Mo4Al2O9 (P-3)
functional: r2SCAN+U
E_f: -2.39 eV atom⁻¹

Zr3Re3Si2B (P-62m)
functional: DFT-r2SCAN
E_f: -0.73 eV atom⁻¹

AlRu7Fe2Ti4 (R-3m)
functional: DFT-r2SCAN
E_f: -0.59 eV atom⁻¹

BeLi2F4 (Fd-3m)
functional: r2SCAN+rVV10
E_f: -3.35 eV atom⁻¹
measured: BeLi2F4 (R-3): formation enthalpy -3.365 eV/atom (298 K, Kubaschewski's thermochemical tables)

SnPb2GeTe4 (Imma)
functional: r2SCAN+rVV10
E_f: -0.30 eV atom⁻¹

Co3P4 (P21/m), no spin
functional: r2SCAN+rVV10
E_f: -0.40 eV atom⁻¹

Ga8Si (P2221)
functional: DFT-r2SCAN
E_f: 0.06 eV atom⁻¹

Ac2NI3 (P-1), spin-restricted
functional: vdW-DF-cx
E_f: -1.62 eV atom⁻¹

PbNi6O8 (Fm-3m)
functional: r2SCAN+U
E_f: -1.08 eV atom⁻¹

TaZrSc2N5 (P-1)
functional: DFT-r2SCAN
E_f: -1.76 eV atom⁻¹

ScCoCu2O5 (Pc)
functional: r2SCAN+U
E_f: -1.75 eV atom⁻¹

Zr3BN5 (P-6)
functional: DFT-r2SCAN
E_f: -1.28 eV atom⁻¹

GeMoSe5 (P-1)
functional: r2SCAN+rVV10
E_f: -0.43 eV atom⁻¹

Co2Nb2BaAs4 (Amm2), spin-restricted
functional: DFT-r2SCAN
E_f: -0.58 eV atom⁻¹

In2PdSe4 (P4/mcc)
functional: r2SCAN+rVV10
E_f: -0.58 eV atom⁻¹

PdGa2O3 (P2/m)
functional: DFT-r2SCAN
E_f: -1.66 eV atom⁻¹

BeScON (P3m1)
functional: DFT-r2SCAN
E_f: -2.38 eV atom⁻¹

IrAuO4 (R-3)
functional: DFT-r2SCAN
E_f: -0.39 eV atom⁻¹

W2NiO7 (P1)
functional: r2SCAN+U+rVV10
E_f: -1.86 eV atom⁻¹

InSi (P-3m1)
functional: DFT-r2SCAN
E_f: 0.10 eV atom⁻¹

BaGeSb2 (I-42d)
functional: DFT-r2SCAN
E_f: -0.53 eV atom⁻¹

rutile-type ZrO2
functional: r2SCAN+U
E_f: -3.78 eV atom⁻¹
measured: ZrO2 (phase not stated): formation enthalpy -258.2 kcal/mol (298 K)

Cr8AlCu2GdS16 (P-4m2)
functional: DFT-r2SCAN
E_f: -1.11 eV atom⁻¹

Mn3SiSe5 (I-4m2)
functional: r2SCAN+rVV10
E_f: -0.55 eV atom⁻¹

ZnSb2 (I4_1/amd)
functional: r2SCAN+rVV10
E_f: -0.04 eV atom⁻¹

Ba3Sb2 (Pnma)
functional: r2SCAN+rVV10
E_f: -1.28 eV atom⁻¹
measured: Ba3Sb2 (phase not stated): formation enthalpy -175 kcal/mol (298 K)

AuNiB (Cmcm)
functional: DFT-r2SCAN
E_f: -0.08 eV atom⁻¹

NiZnCuO3 (C2)
functional: r2SCAN+U
E_f: -1.19 eV atom⁻¹

MgGeO2 (Pca2_1), spin-restricted
functional: DFT-r2SCAN
E_f: -2.00 eV atom⁻¹

Ti2SnO6 (Pca21)
functional: r2SCAN+rVV10
E_f: -2.89 eV atom⁻¹

ScSiBi4 (P4/nmm)
functional: r2SCAN+rVV10
E_f: -0.08 eV atom⁻¹

MnVB (Cmcm)
functional: DFT-r2SCAN
E_f: -0.53 eV atom⁻¹